Calculated properties

LaxY1−xIr3B2 (x = 0.733) in P6/mmm, No. 191, random-alloy phase by r2SCAN → enthalpy of formation -0.72 eV atom⁻¹
Ni1.75Mg0.25GeO4 in Fd-3m, random alloy by r2SCAN+U → enthalpy of formation -1.72 eV atom⁻¹
Sc2HfAl in P4/mmm, No. 123 by r2SCAN → enthalpy of formation -0.20 eV atom⁻¹
InSiSe in R-3m, No. 166 by r2SCAN+rVV10 → enthalpy of formation -0.40 eV atom⁻¹
LaVOSe2 in C2/m, No. 12 by r2SCAN → enthalpy of formation -2.22 eV atom⁻¹
ordered Hf0.5Ti0.5O2 in P-1, No. 2 by r2SCAN → enthalpy of formation -3.55 eV atom⁻¹ [measured: HfTiO4 (orthorhombic alpha-PbO2 type, disordered, Pbcn): formation enthalpy -2034 kJ/mol (powder, 298 K, oxide-melt solution calorimetry with tabulated oxide enthalpies)]
AlV2O4 in I4_1/amd, No. 141 by r2SCAN → enthalpy of formation -2.83 eV atom⁻¹
ZrO1.5S0.5 in P21/c, random alloy by r2SCAN (remark: The cell didn't keep the structure that is given, since its atoms moved up to 1.5 Å from their sites, so its values are those of a distorted form) → enthalpy of formation -3.08 eV atom⁻¹
Ir1−xAgx (x = 0.508) in Fm-3m, No. 225, random-alloy phase by r2SCAN → enthalpy of formation 0.37 eV atom⁻¹
Hf5Ge2.25Sn0.75 in P6_3/mcm, No. 193, random-alloy phase by r2SCAN → enthalpy of formation -0.64 eV atom⁻¹
As0.733Sb1.267Te3 in R-3m, random alloy by r2SCAN+rVV10 → enthalpy of formation -0.07 eV atom⁻¹
TlHgF6 in P-1, No. 2 by r2SCAN+rVV10 → enthalpy of formation -1.60 eV atom⁻¹